Computed values

Crystal; Space group; Case; Method; Remark; Result; measured
trigonal NbTiN2; No. 156; -; SevenNet-l3i5 (machine-learned potential); -; elastic constant C44 41.61 GPa; -
monoclinic Sn2Ge3Si3; No. 6; neutral Ge antisite on the Si site (next to 1 Ge and 3 Sn), 32 atoms per supercell, pure elements as reference; r2SCAN; -; formation energy -0.10 eV; -
hexagonal ZnS (11-20) surface; -; slab thickness = 11.3 Å; LDA; -; electron affinity 3.90 eV; ZnS (zincblende, F-43m): electron affinity = 3.9 eV
CsCl-type AlCo; -; Mo on the Al site, site fraction 1/16; PBEsol; -; "density of states within about 0.4 eV of the Fermi level 0.644 states/eV per atom; spin polarisation near the Fermi level 13.33 %; largest spin moment on one atom 0.193 μB"; -
orthorhombic Ta2O5 (010) surface; No. 65; slab thickness = 6.5 Å; PBEsol; -; ionization potential 5.65 eV; -
trigonal Al4Ga2PAs5; No. 156; neutral As antisite on the Ga site (site 1 of 2), 36 atoms per supercell, pure elements as reference; revPBE; doubtful: it includes the strain energy of another functional's geometry; formation energy 2.12 eV; -
Zr5Al2C3; C2/m; neutral C vacancy (site 1 of 2), 30-atom cell; r2SCAN; -; "mean outward shift of the defect site's first shell of neighbours 0.079 Å; largest shift of a host atom 0.082 Å"; -
rhombohedral Ti2O3; No. 167; -; PBEsol+D3(BJ); -; volume 10.0 Å³ per atom; volume = 10.44 Å³/atom (diffraction)
HfZrTiN3; P3m1; neutral C interstitial, 24-atom cell; PBEsol; -; density of states within about 0.4 eV of the Fermi level 0.295 states/eV per atom; -
monoclinic Sb4AsTe4Br; No. 8; -; MACE-MPA-0+D3(BJ) (machine-learned potential); -; "shear modulus (Hill average) 13.26 GPa; Young's modulus (Hill average) 35.09 GPa; Poisson's ratio (Hill average) 0.324"; -
In3AlP4; Cm; -; HSE06@PBE; -; calculated band gap 1.80 eV; In3AlP4 (alloy, P63mc): band gap = 2.05 eV (nanostructure, 300 K, cathodoluminescence)
1T-HfSe2; P-3m1; sheet, 2 layers; LDA; -; electron affinity 5.20 eV; -
tetragonal Al4CuTi; No. 139; Ge on the Al site, dopant: Ge, 6.25%; PBE; doubtful; density of states within about 0.4 eV of the Fermi level 0.668 states/eV per atom; -
tetragonal Cu2BaAs2; No. 139; -; rev-vdW-DF2; doubtful: it includes the strain energy of another functional's geometry; formation energy -0.49 eV per atom; -
MnCo; P-6m2; (11-20) surface, 4.9 Å film; r2SCAN; -; "density of states within about 0.2 eV of the Fermi level 0.903 states/eV per atom; spin polarisation near the Fermi level -46.26 %; largest spin moment on one atom 3.769 μB"; -
PdNi; P-6m2; -; PBEsol; without LO-TO splitting; highest zone-center phonon frequency 263 cm⁻¹; -
trigonal PtS2; No. 164; ultrathin sheet, 2 layers thick; optB88-vdW; -; ionization potential 5.99 eV; -
B2 NiAl; Pm-3m; (110) surface, 4.1 Å film; revPBE; -; surface energy 1.73 J/m²; -
Al4Se3S; P3m1; -; r²SCAN+D3(BJ)-ATM; -; "calculated widest gap near the Fermi level 1.556 eV; calculated gap between filled and empty levels 1.556 eV"; -
chalcopyrite SnBeAs2; -; -; HSE06+D3(BJ); -; calculated smallest direct gap 1.568 eV; -
triclinic SbI3F8; No. 2; -; PBE+D3(BJ); -; volume 22.4 Å³ per atom; -
trigonal Ga4Te3Se; No. 156; -; PBE+D3(BJ); -; volume 28.6 Å³ per atom; -
B20 RuGe; P213; (001) surface, 7.2 Å film; revPBE; -; calculated band gap 0.00 eV; bulk RuGe (B20 cubic, P213): band gap = 0.15 eV (ceramic, electrical resistivity)
In2CS; R3m; (11-20) surface, 5.8 Å film; PBE; -; surface energy 0.81 J/m²; -
HfWO4; Pmn21; (100) surface, 4.5 Å film; r2SCAN; -; electron affinity 2.51 eV; -
trigonal PdCo2 (11-20) surface; No. 164; slab thickness = 5.3 Å; PBE; -; net magnetic moment 1.34 μB per atom; -
2H delafossite InCuO2 (11-20) surface; -; slab thickness = 5.0 Å; PBEsol+D3; -; ionization potential 4.66 eV; -
HgZnTe2; R3m; (11-20) surface, 4.4 Å film; RPBE; -; ionization potential 5.24 eV; -
SnZnSeTe; R3m; (11-20) surface, 10.2 Å film; PET-OMAD-S (machine-learned potential); -; surface energy 0.26 J/m²; -
monoclinic VTaO5 (010) surface; No. 11; slab thickness = 9.3 Å; PBEsol; -; electron affinity 5.29 eV; -
SrMg3; P63/mmc; -; PBE; doubtful; density of states within about 0.4 eV of the Fermi level 0.676 states/eV per atom; -
diamond (C); -; (111) facet, 12.4 Å slab, dangling bonds saturated with H; LAK; -; electron affinity 0.48 eV; -